Calculated properties

[PET-MAD-S 1.6+D3(BJ) (machine-learned potential)] Hg₄Se₃S [P-43m, #215]: average volume per atom = 28.4 Å³ per atom
[GGA-PBEsol] BaMnPbSb [Imm2]: D(EF) = 0.696 states/eV per atom, maximum atom-resolved spin moment = 3.733 μ_B
[GGA-PBEsol] 2H-ScCuO₂ [P6₃/mmc, #194]: calculated band gap = 2.43 eV; vs measured: ScCuO2 (phase not stated): optical gap 3.3 eV
[PET-MAD-S 1.6 (machine-learned potential)] MgCu₃PdV₃ [P4mm, #99]: Voigt–Reuss–Hill shear modulus = 47.40 GPa, Young's modulus (Voigt–Reuss–Hill average) = 126.4 GPa, elastic stiffness c11 = 162.2 GPa, elastic stiffness c12 = 112.0 GPa, elastic stiffness c13 = 111.5 GPa, elastic stiffness c33 = 145.7 GPa
[GGA-PBE] LaLuAl2O6 [R32]: effective mass of electrons = 1.67 m_0
[GGA-PBEsol] WMnO₄ [Cmmm, #65], spins alternating (001) planes: electronic DOS in a window of about ±0.4 eV centered on the Fermi energy = 0.404 states/eV per atom, maximum atom-resolved spin moment = 3.628 μ_B, E − EFM (FM-initialized reference) = -11.88 meV per Mn atom; vs measured: WMnO4 (wolframite, monoclinic P2/c): ordered moment 4.5 μB (for Mn, 9 K, neutron diffraction)
[GGA-PBEsol] In2GaAsSb2 [Imm2], +3.6% biaxial strain in the (010) plane, other dimensions held: strain energy per atom = 25.32 meV atom⁻¹, mean biaxial stress (tension positive) = 3.471 GPa
[LAK] Nb₃TaC₂N₂ [Pmm2, #25]: electronic DOS in a window of about ±0.2 eV centered on the Fermi energy = 0.538 states/eV per atom
[GGA-PBE] ZrSn3S8, sheet: hole conductivity effective mass (directional harmonic mean) = 0.380 m_0
[LDA] GaS, isolated sheet, +4.5% biaxial strain in its plane: ionisation energy = 6.26 eV
[LDA] MoSe₂, isolated sheet (remark: doubtful): effective mass of electrons = 0.54 m_0
[GGA-PBEsol] Nb4AsP3 [C2] (remark: doubtful): electronic DOS in a window of about ±0.2 eV centered on the Fermi energy = 0.120 states/eV per atom